Computed values

formula  space group  case  measured  theory  remark  result
Ir4NiSi2  R-3m  +4.5% (0001) biaxial strain  -  r²SCAN  -  volume 14 Å³ per atom
AuAg2In  I4/mmm  -  -  HSE  doubtful: it includes the strain energy of another functional's geometry  formation energy -0.1 eV per atom
AlNi2  Cmc21  -  -  r²SCAN  -  volume 12 Å³ per atom
CuIn3P2S2  P-4m2  -  -  HSE  -  calculated band gap 1.1 eV
AlAuTa2  P4/mmm  -  -  GGA-PBEsol  -  volume 17 Å³ per atom
GePbSi3  R3m  -  -  GGA-PBEsol  -  density of states within about 0.2 eV of the Fermi level 0.140 states/eV per atom; shear modulus (Hill average) 32.76 GPa; Young's modulus (Hill average) 83.88 GPa; elastic constant C11 110.0 GPa; elastic constant C12 46.24 GPa; elastic constant C13 35.34 GPa
OPb  I4/m  +3.6% shear, axes [100] and [001]  unstrained OPb (P4/nmm): smallest direct gap 2.84 eV (300 K, optical absorption)  DFT-LDA  -  calculated smallest direct gap 1.393 eV
AgAlCdSe3  Cm  -  -  GGA-PBEsol  -  lowest optical phonon at the zone centre (negative if imaginary) 29.54 cm⁻¹
Hg4S2SeTe  Cm  -  -  GGA-PBEsol  -  shear modulus (Hill average) 13.28 GPa; Young's modulus (Hill average) 36.50 GPa; Poisson's ratio (Hill average) 0.374; longitudinal speed of sound in a polycrystal 2.899 km/s; transverse speed of sound in a polycrystal 1.300 km/s; elastic Debye temperature 143.2 K
S3TeVZr  P3m1  lattice fixed to that of HfZrS3Te  -  PBEsol+DMFT  -  largest lasting moment of a d shell in the paramagnet 1.441 μB; largest instantaneous moment of a d shell 2.204 μB; mass enhancement of the quasiparticles 2.683
Cu4SnPbSe6  Cm  -  -  r2SCAN+rVV10  -  calculated band gap 0.0 eV
Pt3Ru  Pmmm  -  -  DFT-LDA  -  formation energy 0.0 eV per atom